[PBE0@PBE] Ge2CO6 (C2), on the lattice of Si2CO6: calculated smallest direct gap = 6.832 eV
[TASK] trigonal Ga₈Se₇S (P3m1) (remark: doubtful): mean electron mass = 0.51 m_e
[PET-OMat-S (machine-learned potential)] orthorhombic Na₂FeO₄ (Cmcm), (001)-plane biaxial strain: -2.4% (remark: without LO-TO splitting): top optical phonon = 869 cm-1
[PBE] orthorhombic Ba₃ZrSn₂O₉ (Cmmm), (001)-plane biaxial strain: -1.5%: mean electron mass = 0.30 m_e
[PET-MAD-S 1.6 (machine-learned potential)] cubic NiSnSe (P2₁3), (111)-plane biaxial strain: -2%: energy relative to the unstrained cell = 8.691 meV/atom, mean in-plane stress, positive in tension = -3.857 GPa
[rev-vdW-DF2] cubic Ga₄As (P4̄3m): energy of formation = 0.2 eV/atom
[PET-MAD-S 1.6 (machine-learned potential)] HfGe2SiO8 (Cmm2) (remark: without LO-TO splitting): top optical phonon = 884 cm-1
[r2SCAN] TiMo (Pmm2): lattice constant a = 3.174 Å, lattice constant b = 4.493 Å, lattice constant c = 8.991 Å, density = 7.452 g/cm³, mean distance to the nearest neighbour = 2.676 Å, shortest distance from Mo to another atom = 2.592 Å
[r2SCAN+D3(BJ)-ATM] In3AsSb2 (Imm2), +2.25% biaxial strain in the (001) plane, other dimensions held: energy relative to the unstrained cell = 10.56 meV/atom, mean in-plane stress, positive in tension = 2.204 GPa
[PBE+D3(BJ)] 2H-WSe₂ (P6₃/mmc), -2.25% biaxial strain parallel to (0001), zero out-of-plane strain: energy relative to the unstrained cell = 16.02 meV/atom, mean in-plane stress, positive in tension = -5.940 GPa
[HSE06@PBE] orthorhombic ZnSiO₃ (Ibam), +1.5% [100] uniaxial strain, lateral dimensions fixed: calculated smallest direct gap = 5.569 eV
[EAM (force field)] Cu (Im-3m): shear modulus (Hill average) = 31.67 GPa, Young's modulus (Hill average) = 87.67 GPa, elastic constant C11 = 131.3 GPa, elastic constant C12 = 123.6 GPa, elastic constant C44 = 87.91 GPa, energy relative to the I4/mmm structure = 0.00 meV/atom; vs observed: Cu (Fm-3m): shear modulus 44 GPa (approximate value); Cu (fcc, Fm-3m): Young's modulus 127.8 GPa (300 K, electromagnetic acoustic resonance)
[PBEsol] orthorhombic Fe₃CoPdNi (Amm2), uniaxial strain ε = -0.75% along [001]: density of states within about 0.2 eV of the Fermi level = 0.861 states/eV per atom, spin polarisation near the Fermi level = -51.65 %, largest spin moment on one atom = 2.768 μB, energy relative to the unstrained cell = 0.222 meV/atom, uniaxial stress, positive in tension = -0.854 GPa
[HSE06@PBE] cubic CsCl (Fm3̄m), using the RbCl cell parameters: calculated smallest direct gap = 6.370 eV; vs observed: unstrained CsCl (Pm-3m): band gap 8.3 eV
[PBEsol] monoclinic Cs₄RbF₅ (C2/m): energy of formation = -2.9 eV/atom
[rigid-ion Morse (force field)] orthorhombic MgZn₂O₃ (Cmc2₁), (001)-plane biaxial strain: +1.5%: volume = 12 Å³/atom
[PBE] orthorhombic SnWO₅ (Pmn2₁), -3% biaxial strain parallel to (001), zero out-of-plane strain (remark: doubtful): energy relative to the unstrained cell = 36.03 meV/atom
[SevenNet-0 (machine-learned potential)] rhombohedral CoAl (R3̄m), uniaxial strain ε = +0.75% along [112̄0]: energy relative to the unstrained cell = 0.175 meV/atom, uniaxial stress, positive in tension = 0.549 GPa
[PBE+D3(BJ)] orthorhombic VW₂NbS₈ (Pmm2), +1.5% biaxial strain parallel to (010), zero out-of-plane strain: net moment = 0.0 μB/atom
[PBE] trigonal Ga₄Al₂P₃As₃ (P3m1), using the In₄Al₂P₃As₃ cell parameters: elastic constant C44 = 31.00 GPa, Poisson's ratio (Hill average) = 0.083, longitudinal speed of sound in a polycrystal = 4.717 km/s, transverse speed of sound in a polycrystal = 3.182 km/s, elastic Debye temperature = 349.4 K
[SevenNet-0 (machine-learned potential)] Ba2CoMoO6 (Fm-3m) (remark: not the ground state): lowest optical phonon at the zone centre (negative if imaginary) = 98.19 cm⁻¹
[PBE] Ta2Br (C2/m), on the lattice of Ta2Cl: density of states within about 0.2 eV of the Fermi level = 0.662 states/eV per atom, mean Fermi velocity = 4.199 10⁵ m/s
[WC] trigonal Mo₇CrN₈ (P3m1) (remark: doubtful: the average over energy may be far from the value at the Fermi level itself, and can even change the other way): density of states within about 0.4 eV of the Fermi level = 0.436 states/eV per atom
[GW (G0W0 from PBE)] trigonal LiAlS₂ (P3m1), (0001)-plane biaxial strain: +1.5%: calculated smallest direct gap = 3.168 eV
[r2SCAN+rVV10] cubic PtCuGa (F4̄3m): density of states within about 0.2 eV of the Fermi level = 0.394 states/eV per atom, mean Fermi velocity = 9.601 10⁵ m/s
[MACE-MPA-0 (machine-learned potential)] rhombohedral TaNbFe₄Ga₂ (R3̄m): bulk modulus = 218 GPa
[PBE+U] monoclinic Li₃Fe₂CoO₆ (C2/m): energy of formation = -1.9 eV/atom
[PBEsol] orthorhombic NaSrTa₂O₆ (Cmmm): density of states within about 0.2 eV of the Fermi level = 0.171 states/eV per atom
[PW91] Hf₃Se₅Te, freestanding sheet, biaxial in-plane strain ε = -1.2%: ionization energy = 5.1 eV
[rSCAN] cubic Nb₆PtAu (Pm3̄): density of states within about 0.2 eV of the Fermi level = 1.162 states/eV per atom
[PBEsol] tetragonal YSc₂InN₄ (I4̄m2), (001)-plane biaxial strain: -0.75% (remark: without LO-TO splitting): top optical phonon = 507 cm-1
[LDA] ScN (P63/mmc), +1.5% biaxial strain in the (0001) plane (remark: doubtful: the gap is so narrow that the bands may be inverted): mean electron mass = 0.32 m_e